Crystal & Space group & Functional & Remark & Atomic volume [Å³ per atom] & experiment \\
\hline
Ag$_2$B$_2$SSe$_3$ & P1, no. 1 & PET-OMAD-S (machine-learned potential) & - & 17.7 & - \\
Sc5MnCu4 & P4/mmm & r2SCAN & doubtful & 17.4 & - \\
TaNb2W5 & Cmcm & PET-OMat-S (machine-learned potential) & - & 16.8 & - \\
TiMg$_2$GeN$_4$ & Pmn2$_1$, no. 31 & r2SCAN & - & 12.1 & - \\
CaF$_2$ (calcium fluoride) & Pnma, no. 62 & SevenNet-l3i5+D3(BJ) (machine-learned potential) & - & 12.5 & CaF2 (Fm-3m): volume = 13.50 Å³/atom (100 K, diffraction) \\
AgAlTe$_2$ (silver aluminum telluride) & I$\bar{4}$2d, no. 122 & PBEsol & - & 29.8 & volume = 29.31 Å³/atom (diffraction) \\
Hg$_5$CdMg$_4$Te$_{10}$ & C2, no. 5 & PET-MAD-S 1.6 (machine-learned potential) & - & 34.7 & - \\
PtFe$_2$Ta & I$\bar{4}$m2, no. 119 & MACE-MPA-0 (machine-learned potential) & - & 14.2 & - \\
Co3GaIn3 & R-3m & PBEsol & - & 15.5 & - \\
LaTaO$_4$ (lanthanum tantalate) & I4$_1$/a, no. 88 & r2SCAN & - & 14.1 & LaTaO4 (Cmc21): volume = 13.63 Å³/atom (diffraction) \\
ZnAg$_4$Cu$_2$O$_8$ & I4/mmm, no. 139 & PBEsol & - & 14.1 & - \\
Zn$_2$Pd$_8$Sb & C2/m, no. 12 & r2SCAN & - & 15.1 & - \\